| Formula | Space group | Case | Method | Remark | Result | expt. |
|---|---|---|---|---|---|---|
| AlSc5N6 | C2/m | (100) face, 6.6 Å thick layer | DFT (r2SCAN) | - | surface energy 1.24 J/m² | - |
| ordered ZnS0.5Se0.5 | R3m | (11-20) face, 5.9 Å thick layer | DFT-PBE | - | ionization potential 5.86 eV | - |
| Mg2Ge3O8 | - | film, in (100) orientation,, thickness ≈ 10 Å, indices referred to the ordered cell, Sn substituted for the outermost Mg | PBE+D3(BJ) | - | electron affinity 2.67 eV | - |
| GeSb2S2Te2 | R3m | neutral Sb-on-S antisite (6-fold site), 28-atom cell | rVV10 | - | mean outward shift of the defect site's first shell of neighbours 0.103 Å; largest shift of a host atom 0.286 Å | - |
| ordered In0.5Ga0.5As0.5Sb0.5 | Pmm2 | point defect Zn_Ga, 25% Zn doping, -2.4% biaxial strain in the (100) plane ({100} in the parent tetragonal cell) | DFT-PBEsol | - | lattice constant a 4.223 Å; lattice constant b 4.337 Å; lattice constant c 5.977 Å; mean distance from the doped site to its 4 nearest neighbours 2.511 Å; change in volume per atom -0.695 % | - |
| Ru2LaP2 | I4/mmm | - | DFT-PBE | - | lattice constant a 4.045 Å; lattice constant c 10.87 Å; density 7.524 g/cm³; mean distance to the nearest neighbour 2.518 Å; shortest distance between two atoms 2.334 Å | a = 4.025, c = 10.662 Å (ThCr2Si2-type tetragonal, powder X-ray diffraction) |
| hexagonal ReB2 | - | - | r²SCAN+D3(BJ)-ATM | doubtful: it includes the strain energy of another functional's geometry | formation energy -0.46 eV per atom | - |
| OsSe2 | Pnnm | - | PW91 | doubtful: it includes the strain energy of another functional's geometry | formation energy -0.18 eV per atom | OsSe2 (Pa-3): formation enthalpy = -28.7 kcal/mol (298 K) |